Calculated properties

r²SCAN+D4 gives aluminum substituting for silicon (Al_Si) (site 2 of 3) in silica (C2/m) (1 in 12) a net spin magnetisation per cell of 1 μ_B and a largest atomic spin magnetic moment of 0.182 μ_B. r²SCAN gives the (100) face of Ga2AsSb (Pmn2_1) (10.4 Å film) an ionization energy of 4.94 eV. SevenNet-0+D3(BJ) (machine-learned potential) gives Sn2GeSi (P21/m) a bulk modulus K of 50 GPa. HSE predicts that As substituting for Te (site 2 of 3) in Cd4SeTe3 (Pc) (1 in 12) has a calculated maximum bandgap in the neighbourhood of the Fermi energy of 1.167 eV and a calculated highest occupied to lowest unoccupied eigenvalue gap of 0.000 eV. TPSS gives CsAuTe2Se (C2/c) a calculated minimum direct band gap of 0.900 eV. r²SCAN+D3(BJ)-ATM predicts that SrBiO3 (R-3) has a V/N of 15.5 Å³/atom. Measurements on SrBiO3 (P21/c) find a volume of 15.38 Å³/atom (diffraction). GGA-PBEsol predicts that neutral lithium in an interstitial position (Li_i) in CdBeSe2 (I-42d) (32-atom cell, from the pure elements) has a formation energy E_f of 0.75 eV. HISS gives a neutral antimony vacancy (V_Sb) (site 1 of 2) in Al5GaAs4Sb2 (P3m1) (48-atom cell) a calculated highest occupied to lowest unoccupied eigenvalue gap of 0.000 eV. GGA-PBEsol predicts that a (110) film of Ta5W4Ru (about 9 Å thick) has a vacuum work function of 4.80 eV. GGA-PBEsol gives a neutral niobium vacancy (V_Nb) in L21 AlCo2Nb (32-atom cell) (remark: doubtful) a spin polarisation near the Fermi level of 35.21 %. DFT-LDA predicts that the (100) face of SnMgNa2Se4 (I-4) (6.9 Å film) has an ionization energy of 5.70 eV. HSE gives the (110) surface of TiNbMnRu (P4mm) (10.7 Å film) (remark: doubtful: it includes the strain energy of another functional's geometry) a surface formation energy of 3.15 J/m².